- Sn2ZnS2Se (space group Cmc21): DFT (PBEsol) cell volume per atom 26.6 Å³/atom
- tetragonal CsNaMg2P2 (space group P4mm, no. 99): DFT (r2SCAN) cell volume per atom 27.2 Å³/atom
- monoclinic InAl2GaSb3As (space group Pm, no. 6), -1% biaxial strain in the (001) plane: SevenNet-l3i5 (machine-learned potential) cell volume per atom 29.7 Å³/atom
- trigonal Ag2Cu7 (space group P-31m, no. 162): hybrid DFT (HSE06) cell volume per atom 13.4 Å³/atom
- trigonal InAl4BAs6 (space group P3m1, no. 156): revPBE0 cell volume per atom 22.4 Å³/atom
- cubic V3Ni (space group Pm-3n, no. 223): DFT (PBEsol) cell volume per atom 12.2 Å³/atom
- cubic Sr2CoWO6 (space group Fm-3m, no. 225): PET-OMat-S (machine-learned potential) cell volume per atom 12.9 Å³/atom; vs experimental value: Sr2CoWO6 (P21/c): volume 12.39 Å³/atom (diffraction)
- cubic Cs2WBr6 (space group Fm-3m, no. 225): PBEsol+U cell volume per atom 32.6 Å³/atom; vs experimental value: volume 34.34 Å³/atom (diffraction)